compound	space group	case	theory	remark	computed band gap [eV]	experimental value
In$_{5}$PAs$_{4}$	I$\bar{4}$	-	r²SCAN0	-	1.44	-
GeSnS3Se	P3m1	-	PBE	-	0.31	-
hexagonal ZnIn$_{2}$S$_{4}$	P6$_{3}$mc	ε_[1$\bar{1}$00] = -3%, uniaxial	PBE+D3(BJ)	doubtful: the gap is so narrow that the bands may be crossed or inverted	0.13	unstrained ZnIn2S4 (hexagonal, P63mc): band gap = 2.4 eV (powder, UV-vis diffuse reflectance)
Ga$_{3}$AlN$_{4}$	P3m1	under biaxial strain of +3% in the (0001) plane	PBE+D3(BJ)	-	2.03	Ga3AlN4 (alloy, P63mc): band gap = 3.95 eV (film, 106 nm, 300 K, spectroscopic ellipsometry)
Ag$_{2}$NiSn	P4/nmm	under biaxial strain of +3% in the (110) plane	PBEsol	-	0.00	-
polar orthorhombic ZrO$_{2}$	-	-	HSE06@PBE	-	5.89	ZrO2 (P21/c): band gap = 5.5 eV
Al2BP3	C2221	C2221 order	HSE06	-	1.69	-
In2TeSe	-	sheet	HSE06@PBE	-	1.81	-
ZrSnSe$_{4}$	P$\bar{3}$m1	under biaxial strain of -2% in the (0001) plane	rev-vdW-DF2	doubtful: the gap is so narrow that the bands may be crossed or inverted	0.09	-
TiMo$_{3}$CN$_{3}$	P3m1	shear strain of +1.12% between the [1$\bar{1}$00] and [0001] directions	r2SCAN	-	0.00	-
MoReS$_{4}$	P$\bar{6}$m2	pressurized to 1 GPa	HSE06	-	0.00	-
CdMnSSe	P3m1	↑↓↑↓ spin stacking of (10$\bar{1}$0) planes	HSE06	-	2.15	-